First-principles data

Calculations on Ca₂MgSe₃ (space group P-3m1) (using the Ca₂MgS₃ cell parameters) with PBE0-1/3 yield a calculated min. direct gap of 5.185 eV.
With HSE06+D3(BJ), we obtain for NbSe₂Br₂ (space group P-1) a calculated min. direct gap of 1.865 eV.
With TASK, we obtain for NaCl-type MgSe (-3% (001) biaxial strain, out-of-plane dimension fixed) a calculated min. direct gap of 5.497 eV. As measured, unstrained MgSe (zincblende, F-43m) has a band gap of 4.0 eV.
Calculations on InB₃N₄ (space group P-43m) (at 6 gigapascals) with r2SCAN yield a calculated min. direct gap of 3.902 eV.
With DD-RSH-CAM, we obtain for ordered W₀.₅Mo₀.₅Se₂ (space group R3m) (using the WMoS₄ cell parameters) a calculated min. direct gap of 2.079 eV. In experiments on unstrained W0.5Mo0.5Se2 (alloy, P63/mmc), the smallest direct gap is 1.56 eV (optical absorption at room temperature).
Calculations on SrGeSO6 (space group P312) with HSE06 yield a calculated min. direct gap of 5.869 eV.
Calculations on TiO2 (space group I-4) (on the lattice of GeO2) with DD-PBE0 yield a calculated min. direct gap of 6.996 eV. Measurements on unstrained TiO2 (anatase, I41/amd) find a smallest direct gap of 3.5 eV.
With LDA, we obtain for CdTe (space group R3m) a calculated min. direct gap of 0.423 eV. As measured, CdTe (F-43m) has a band gap of 1.5 eV (bulk).
Calculations on Ca3AsF3 (space group P21/m) with HSE06 yield a calculated min. direct gap of 1.480 eV.
With HSE06, we obtain for Cs₂PtC₂ (space group P-3m1) a calculated min. direct gap of 2.052 eV.
Calculations on BeHg₃S₄ (space group I-42m) with r2SCAN0+SOC yield a calculated min. direct gap of 2.291 eV.
Calculations on Ga3P2As (space group I-4m2) with PBEsol+D3+SOC yield a calculated min. direct gap of 1.234 eV.
With HSE06, we obtain for Pb₂HgSeS₂ (space group C2/c) a calculated min. direct gap of 1.699 eV and a directionally averaged hole effective mass (harmonic mean) of 0.393 m_0.
Calculations on YScO₄ (space group Cm) ((010) in-plane biaxial strain of -1%) with r2SCANh yield a calculated min. direct gap of 5.268 eV.
With HISS, we obtain for BaMgPH (space group P6₃mc) a calculated min. direct gap of 2.633 eV.
Calculations on BiN₂F₅ (space group Immm) (sheared by +3.6% between the [010] and [100] axes) with HSEsol yield a calculated min. direct gap of 4.583 eV.